DFT results

We ran PET-OMat-S (machine-learned potential) on AlB2-type ZrB2 (P6/mmm) and found that its elastic constant C44 is 250.6 GPa, its Poisson's ratio from the Hill-averaged bulk and shear moduli is 0.129, its isotropic aggregate VP is 9.297 km/s, its transverse sound velocity vt of the polycrystalline aggregate is 6.068 km/s and its θD from the mean sound velocity is 910.2 K. Measurements on it find a C44 of 247.5 GPa (single crystal, 300 K), a Poisson's ratio of 0.11 (polycrystal) and a Debye temperature of 585 K.

When In2PSb (P-4m2) is calculated with DFT-r2SCAN, the elastic constant C44 is 34.24 GPa, the Poisson's ratio from the Hill-averaged bulk and shear moduli is 0.284, the Vickers hardness predicted by an empirical model is 4.069 GPa, the isotropic aggregate VP is 4.127 km/s, the transverse sound velocity vt of the polycrystalline aggregate is 2.265 km/s and the θD from the mean sound velocity is 241.3 K.

When tetragonal CaTl₂Sn (P4/mmm) is calculated with PET-OMAD-S (machine-learned potential), the elastic constant C44 is 18.95 GPa, the Poisson's ratio from the Hill-averaged bulk and shear moduli is 0.327, the isotropic aggregate VP is 2.644 km/s, the transverse sound velocity vt of the polycrystalline aggregate is 1.341 km/s and the θD from the mean sound velocity is 150.0 K.

When hexagonal Zn₂Ag₃In₃ (P6̄m2) is calculated with PET-MAD-S 1.6 (machine-learned potential), the elastic constant C44 is 22.04 GPa.